Calculated properties

| formula | space group | system | measured | functional | remark | result |
|---|---|---|---|---|---|---|
| ordered Hf₀.₅Zr₀.₂₅Ti₀.₂₅Si₂ | Pm | - | - | DFT-LDA | - | cell length a 7.208 angstrom; unit-cell parameter b 3.602 angstrom; lattice parameter c 7.293 angstrom |
| BiGaIrNi(010) | Pmn2₁ | d_slab = 10.5 Å | - | DFT (PBEsol) | - | surface energy per unit area 1.52 J m-2 |
| chalcopyrite InLiTe₂ | - | - | a = 6.398, c = 12.46 Å | r2SCAN meta-GGA | - | cell length a 6.488 angstrom; lattice parameter c 12.67 angstrom |
| GeLaO₈SiTa | I4̄m2 | - | - | SevenNet-l3i5 (machine-learned potential) | - | bulk modulus B 151 GPa |
| FeB-type SiTi(100) | - | d_slab = 16.1 Å | - | DFT (PBE) | doubtful: it includes the strain energy of another functional's geometry | surface energy per unit area 2.38 J m-2 |
| ordered As₂S₁.₅Se₁.₅ | Cm | two-dimensional structure, layer number N = 1 | - | PBE+D3(BJ) | - | formation enthalpy -0.06 eV/atom |
| AsIn₃Sb₂(100) | I4̄m2 | d_slab = 9.0 Å | - | WC | - | theoretical bandgap 0.57 eV |
| Ca₂ClF₃ | R3m | - | - | DFT (PBEsol) | - | average high-frequency dielectric constant 2.538 |
| CoGeNiSi(010) | Pmc2₁ | d_slab = 17.4 Å | - | DFT (PBE) | - | theoretical bandgap 0.00 eV |
| HfO₄W(010) | Cmmm | d_slab = 10.4 Å | - | DFT (PBEsol) | - | theoretical bandgap 0.00 eV |
| CdCoO₂(101̄0) | R3̄m | d_slab = 4.4 Å | - | DFT (PBEsol) | - | D(E) averaged from about 0.2 eV below to about 0.2 eV above EF 0.614 states/eV per atom; spin polarisation of the electronic states near the Fermi level -49.55 %; largest on-site spin moment 2.030 μ_B |
| LiRhAl2 | Fm-3m | (110) surface, 6.4 Å film | - | r2SCAN meta-GGA | - | vacuum work function 4.24 eV |
| ordered InTe₀.₅Se₀.₅ | Cm | two-dimensional structure, layer number N = 1 | - | PBE+D3(BJ) | - | formation enthalpy -0.30 eV/atom |
| ordered Hf₀.₅Zr₀.₅ | - | thin (112̄0)-oriented layer, film thickness ~10 Å | - | DFT (PBE) | - | vacuum work function 3.14 eV |
| Bi₂Tl | P6/mmm | neutral point defect Bi_Tl, 36 atoms/cell | - | DFT (PBE) | - | D(E) averaged from about 0.4 eV below to about 0.4 eV above EF 0.494 states/eV per atom |
| Ge3Si3N8 | P-6 | C substituting for N (next to 3 Si), 1 in 16 | - | HSE06@PBE | - | theoretical largest spacing between adjacent energy levels near the Fermi level 1.905 eV; theoretical E_gap (HOMO-LUMO) 1.905 eV; total spin magnetic moment of the cell 1 μ_B; largest on-site spin moment 0.231 μ_B |
| C₂Hf₅N₃ | C2/m | point defect S_N (site 2 of 2), sublattice concentration 1/9 | - | PET-OMAD-S (machine-learned potential) | - | substitutional energy 1.94 eV |
| AlGa₃N₃P(010) | Cm | d_slab = 5.0 Å | - | r2SCAN meta-GGA | - | E_vac − E_CBM 3.82 eV |
| RuGe | Pm-3m | Pd substituting for Ru, 1 in 16 | - | r2SCAN meta-GGA | doubtful | total spin magnetic moment of the cell 0.222 μ_B; largest on-site spin moment 0.104 μ_B |
| ordered Hf₀.₂Zr₀.₈N | R3̄m | point defect Sn_Zr (site 1 of 2), 25% Sn doping | - | DFT (PBEsol) | - | average distance from the impurity site to the 6 nearest atoms 2.950 angstrom; volumetric strain based on volume per atom 14.01 % |
| SiTa₂(101) | I4/mcm | d_slab = 9.8 Å | - | DFT (PBE) | - | surface energy per unit area 2.59 J m-2 |
| ordered In₀.₅Al₀.₅N(010) | Pmc2₁ | d_slab = 5.8 Å | In0.5Al0.5N (alloy, wurtzite, P63mc): optical gap 2.56 eV (film, sputtered on sapphire, degenerate n-type 10^20-10^21 cm-3, Burstein-Moss shifted) | PBE0@PBE | - | theoretical Eg (direct) 3.062 eV |
| O₈SiZr₃ | Cmmm | point defect Nb_Zr (site 2 of 2), sublattice concentration 1/6 | - | AM05 | doubtful: it includes the strain energy of another functional's geometry | substitutional energy 2.61 eV |
| θ-NTa | - | neutral point defect Va_Ta, 36-atom supercell, Ta-rich conditions | - | MACE-MPA-0 (machine-learned potential) | - | formation energy E_f 2.00 eV |